Q: What does DFT-r2SCAN give for NaCuFe2O4 [P21]?
A: The enthalpy of formation is -1.45 eV/atom.

Task: estimate the DFT-r2SCAN result for Li10MnFeN4 [P6/mmm] (remark: the magnetic order is undecided).
Answer: magnetization M 0.44 μB/atom

Task: estimate the r2SCAN+rVV10 result for BiBO3 [R3].
Answer: mean atomic volume 13.0 Å³ per atom
When BiBO3 (P21/c) is measured, the volume is 13.07 Å³/atom (diffraction).

Task: estimate the DFT-PBE result for Eu2Co6Be9Si2 [R-3m].
Answer: mean atomic volume 11.4 Å³ per atom

Q: What does DFT-r2SCAN give for Li2DyPb [Fm-3m] (remark: 4f moments left out)?
A: The magnetization M is 0.00 μB/atom.

Q: What does DFT-r2SCAN give for Cs3Bi2I6Cl3 [P-3m1]?
A: The mean atomic volume is 43.5 Å³ per atom.

Task: estimate the DFT-r2SCAN result for K2LiAlH6 [R-3m].
Answer: calculated minimum direct energy gap 3.59 eV

Q: What does DD-r2SCANH with spin-orbit coupling give for BiF3 [Ama2]?
A: The calculated E_gap is 7.01 eV.

Task: estimate the r2SCAN+rVV10 result for Ta9C8S2 [R-3m].
Answer: mean atomic volume 12.3 Å³ per atom

Q: What does r2SCAN+rVV10 give for Mn6P2Se3 [R-3m]?
A: The mean atomic volume is 17.9 Å³ per atom.

Q: What does r2SCAN+U give for Co3Fe2F15 [P-1]?
A: The enthalpy of formation is -2.31 eV/atom.

Task: estimate the DFT-r2SCAN result for UNiSi [Pnma].
Answer: mean atomic volume 16.8 Å³ per atom

Task: estimate the DFT-r2SCAN result for KTlBr2 [P4/mmm].
Answer: calculated E_gap 2.86 eV

Q: What does DFT-HSE06 give for NaZrAsSe [R3m]?
A: The calculated minimum direct energy gap is 1.57 eV, the calculated density is 4.79 g/cm^3 and the signed distance to the hull of all other phases (positive above) is 67 meV per atom.

Q: What does DFT-r2SCAN give for ScBeSi [P-62m]?
A: The magnetization M is 0.00 μB/atom.

Task: estimate the DFT-r2SCAN result for KPrP4O12 [P21].
Answer: mean atomic volume 13.9 Å³ per atom
Experiment gives KPrP4O12 (P21) a volume of 13.73 Å³/atom (296 K, diffraction).